Compound	Symmetry	Case	Theory	Result	experimental value
Pt5NiGe3Si	Amm2	-	PBE	near-Fermi-level density of states (DOS, window half-width ≈ 0.2 eV) 0.404 states/eV per atom	-
GeSiCSn	Cm	under biaxial strain of -0.75% in the (100) plane	LDA	near-Fermi-level density of states (DOS, window half-width ≈ 0.2 eV) 0.254 states/eV per atom; strain energy 0.931 meV per atom; ⟨σ∥⟩ (tension positive) -1.120 GPa	-
MnCoSn2O6	R3	under biaxial strain of -2.4% in the (0001) plane	PBE	near-Fermi-level density of states (DOS, window half-width ≈ 0.2 eV) 0.602 states/eV per atom; spin polarisation near the Fermi level 97.10 %; largest on-site spin moment 4.200 μB	-
L10 TiGa	P4/mmm	+2.4% biaxial strain in the (001) plane	WC	near-Fermi-level density of states (DOS, window half-width ≈ 0.2 eV) 0.743 states/eV per atom; Fermi velocity averaged over the Fermi surface 4.094 10⁵ m/s	-
Pt2Ni2SiGe3	Pm	-	PBE	near-Fermi-level density of states (DOS, window half-width ≈ 0.2 eV) 0.346 states/eV per atom	-
LuSnPBr	R3m	uniaxially strained by +1.5% along [0001]	r²SCAN	near-Fermi-level density of states (DOS, window half-width ≈ 0.2 eV) 0.515 states/eV per atom; Fermi velocity averaged over the Fermi surface 2.573 10⁵ m/s	-
simple cubic As	-	-	PW91	near-Fermi-level density of states (DOS, window half-width ≈ 0.2 eV) 0.429 states/eV per atom	-
Au2Ni3Sb2	Cm	-	WC	near-Fermi-level density of states (DOS, window half-width ≈ 0.2 eV) 0.583 states/eV per atom	-
FeI2	P-3m1	-	PW91	near-Fermi-level density of states (DOS, window half-width ≈ 0.2 eV) 1.030 states/eV per atom; Fermi velocity averaged over the Fermi surface 1.071 10⁵ m/s; spin polarisation near the Fermi level -99.94 %; largest on-site spin moment 3.495 μB	ordered moment = 3.7 μB (for Fe)
TaVS5	Pm	at 5 GPa	PBEsol	near-Fermi-level density of states (DOS, window half-width ≈ 0.2 eV) 0.396 states/eV per atom	-
La2AgInSb4	P-4m2	at 6 GPa	PBE	near-Fermi-level density of states (DOS, window half-width ≈ 0.2 eV) 0.473 states/eV per atom	-
TaNbTiSi6	P2	-	r²SCAN	near-Fermi-level density of states (DOS, window half-width ≈ 0.2 eV) 0.234 states/eV per atom	-